{"compound": "TiFeN", "space_group": "P4/nmm", "method": "HSE", "transverse speed of sound in a polycrystal [km/s]": 4.687, "elastic Debye temperature [K]": 703.5}
{"compound": "Mn₃B₄", "space_group": "Immm, #71", "system": "+2% biaxial strain in the (010) plane, other dimensions held", "method": "GGA-PBEsol", "net magnetic moment [μB per atom]": 0.74}
{"compound": "Fe₅Ge", "space_group": "Cmmm, #65", "method": "SCAN+rVV10", "remark": "doubtful: it includes the strain energy of another functional's geometry", "formation energy [eV per atom]": -0.10}
{"compound": "Cu₅Ag₄Co₃", "space_group": "P3m1, #156", "method": "GGA-PBEsol", "bulk modulus [GPa]": 156}
{"compound": "TiMnV4Mo2", "space_group": "Pmmn", "system": "-2.4% biaxial strain in the (001) plane, other dimensions held", "method": "r²SCAN", "computed band gap [eV]": 0.00}
{"compound": "PbKF₃", "space_group": "Pm3̄m, #221", "method": "PBEsol+SOC", "hole mass (harmonic mean over directions) [m_e]": 0.301}
{"compound": "GeH₃BCl₅NSi", "space_group": "P2₁/m, #11", "method": "GLLB-SC", "mean electron effective mass [electron masses]": 3.33}
{"compound": "Cu₂Mg₂Ba₃Sb₄", "space_group": "P3̄m1, #164", "method": "HSE", "volume [Å³ per atom]": 30.6}
{"compound": "TiZrSi₂", "space_group": "Pmm2, #25", "system": "at 6 GPa", "method": "r²SCAN", "volume [Å³ per atom]": 15.7}
{"compound": "TiLa₂N₂Se₂", "space_group": "I4/mmm, #139", "method": "GGA-PBEsol", "elastic constant C44 [GPa]": 47.06, "Poisson's ratio (Hill average)": 0.247, "longitudinal speed of sound in a polycrystal [km/s]": 5.354, "transverse speed of sound in a polycrystal [km/s]": 3.103, "elastic Debye temperature [K]": 390.1}
{"compound": "IrNi₅", "space_group": "P4/mmm, #123", "method": "MACE-MPA-0 (machine-learned potential)", "shear modulus (Hill average) [GPa]": 106.6, "Young's modulus (Hill average) [GPa]": 278.1, "elastic constant C11 [GPa]": 387.9, "elastic constant C12 [GPa]": 140.5, "elastic constant C13 [GPa]": 192.0, "elastic constant C33 [GPa]": 309.3}
{"compound": "InSc₆AlN₈", "space_group": "C2/m, #12", "method": "GGA-PBEsol", "mean electron effective mass [electron masses]": 0.27}
{"compound": "Zr3Au2In", "space_group": "P4/mmm", "system": "+2% uniaxial strain along [001]", "method": "GGA-PBEsol", "remark": "doubtful", "energy relative to the unstrained cell [meV/atom]": 1.705}
{"compound": "AlCa₂Ba", "space_group": "Cmcm, #63", "system": "on the lattice of BaCa2Sn", "method": "HSE", "bulk modulus [GPa]": 19}
{"compound": "TaNbPt", "space_group": "P4/nmm", "method": "SevenNet-l3i5 (machine-learned potential)", "remark": "without LO-TO splitting", "highest zone-center phonon frequency [cm⁻¹]": 205}
{"compound": "In₃YLa₂S₆", "space_group": "C2/m, #12", "method": "WC", "hole mass (harmonic mean over directions) [m_e]": 0.348}
{"compound": "Sc₂GeO₄", "space_group": "R3̄m, #166", "system": "at 1.5 GPa", "method": "r²SCAN", "change in volume [%]": -3.412}
{"compound": "HfSeH₂", "space_group": "R3m, #160", "method": "MACE-MPA-0 (machine-learned potential)", "volume [Å³ per atom]": 11.9}
{"compound": "Hf2N2Se", "space_group": "P63/mmc", "system": "+0.8% biaxial strain in the (0001) plane", "method": "GGA-PBEsol", "volume [Å³ per atom]": 14.9}
{"compound": "C₃₁H₂₇NO", "space_group": "P1, #1", "system": "+1.2% biaxial strain in the (100) plane", "method": "CHGNet 0.3.0+D3(BJ) (machine-learned potential)", "volume [Å³ per atom]": 8.8, "expt.": "unstrained C31H27NO (P1): volume = 9.54 Å³/atom (293 K, diffraction)"}
{"compound": "Au₄Pd₄Mg", "space_group": "I4/mmm, #139", "method": "PET-OMat-S (machine-learned potential)", "elastic constant C44 [GPa]": 55.10, "Poisson's ratio (Hill average)": 0.361, "longitudinal speed of sound in a polycrystal [km/s]": 3.740, "transverse speed of sound in a polycrystal [km/s]": 1.742, "elastic Debye temperature [K]": 229.2}
{"compound": "WSe₃ (tungsten triselenide)", "space_group": "C2/m, #12", "method": "LDA", "remark": "doubtful: it includes the strain energy of another functional's geometry", "formation energy [eV per atom]": -0.06}
{"compound": "Pd₄Fr₈SbAs₃", "space_group": "Imm2, #44", "method": "GGA-PBEsol", "density of states within about 0.4 eV of the Fermi level [states/eV per atom]": 0.598}
{"compound": "Cu2CdSiTe4", "space_group": "Ama2", "system": "+2.25% shear strain between [100] and [010]", "method": "HSE", "mean distance to the nearest neighbour [Å]": 2.589, "shortest distance from Si to its first shell of neighbours [Å]": 2.536, "longest distance from Si to its first shell of neighbours [Å]": 2.555}
{"compound": "C₂H₆N₄Se₂", "space_group": "P2₁/c, #14", "system": "at 4.5 GPa", "method": "DD-RSH-CAM", "computed smallest direct gap [eV]": 2.480}
{"compound": "Zr₈Y", "space_group": "P6/mmm, #191", "method": "GGA-PBEsol", "remark": "without LO-TO splitting", "highest zone-center phonon frequency [cm⁻¹]": 194}
{"compound": "InMoIr2", "space_group": "P4/mmm", "method": "GGA-PBEsol", "volume [Å³ per atom]": 15.5}
{"compound": "La3Y2LuO9", "space_group": "P3m1", "system": "-2.25% biaxial strain in the (10-10) plane", "method": "r²SCAN", "lattice constant c [Å]": 17.46, "density [g/cm³]": 6.913, "mean distance to the nearest neighbour [Å]": 2.310, "shortest distance from Y to its first shell of neighbours [Å]": 2.235, "strain normal to the (10-10) plane [%]": 3.326}
{"compound": "RuO₄ (ruthenium(VIII) oxide)", "space_group": "C2/c, #15", "system": "-0.75% uniaxial strain along [100]", "method": "rev-vdW-DF2", "volume [Å³ per atom]": 15.2}
{"compound": "MoNb₂Ge₂", "space_group": "P4/mbm, #127", "method": "AM05", "volume [Å³ per atom]": 16.0}
{"compound": "CoIn8", "space_group": "P-62m", "system": "+1.5% biaxial strain in the (0001) plane, other dimensions held", "method": "r²SCAN", "remark": "doubtful", "energy relative to the unstrained cell [meV/atom]": 3.676}
{"compound": "Ti₃Y₄O₁₂", "space_group": "R3̄, #148", "method": "TM", "volume [Å³ per atom]": 11.3}